{"formula": "monoclinic CrF8Sb", "sg": "C2/m", "xc": "r²SCAN+U", "remark": "the magnetic order is undecided", "net magnetic moment [μB/atom]": 0.30}
{"formula": "tetragonal La2Pt2Sb", "sg": "P4/mbm", "xc": "PBE", "volume [Å³/atom]": 25.1}
{"formula": "orthorhombic AgBr2Cs", "sg": "Cmcm", "xc": "HSE06", "calculated band gap [eV]": 3.31}
{"formula": "cubic ClEu6HIn2", "sg": "Fm-3m", "xc": "r2SCAN", "net magnetic moment [μB/atom]": 0.00}
{"formula": "orthorhombic F7LiMgV", "sg": "C2221", "xc": "r²SCAN+U", "volume [Å³/atom]": 11.0}
{"formula": "tetragonal H7IrLi2", "sg": "P-42m", "xc": "r²SCAN+D4", "net magnetic moment [μB/atom]": 0.00}
{"formula": "tetragonal N2SrZr", "sg": "I-42d", "xc": "r2SCAN", "net magnetic moment [μB/atom]": 0.00}
{"formula": "triclinic Bi5Fe3Mn3O18", "sg": "P1", "xc": "r²SCAN+U", "volume [Å³/atom]": 12.0}
{"formula": "tetragonal La2PdSe4", "sg": "I4/mmm", "xc": "r²SCAN+rVV10", "formation energy [eV/atom]": -1.73}
{"formula": "rhombohedral Mn2S3Tl15", "sg": "R-3m", "xc": "the learned potential PET-OMATPES, at its own relaxed structure and not DFT's", "volume in a learned potential, at its own relaxed structure [Å³ per atom]": 27.61, "formation energy in a learned potential, at its own relaxed structures [eV per atom]": -0.259, "energy above rivals in a learned potential, at its own relaxed structures [meV per atom]": 22}
{"formula": "beta-Sn-type indium antimonide", "xc": "r2SCAN", "formation energy [eV/atom]": -0.04, "lab value": "InSb (F-43m): formation enthalpy -0.158 eV/atom"}
{"formula": "NaCl-type gadolinium bismuthide", "xc": "r²SCAN+rVV10", "density [g/cm³]": 9.52, "cohesive energy [eV/atom]": 4.52, "states at Fermi level [per eV per atom]": 0.12}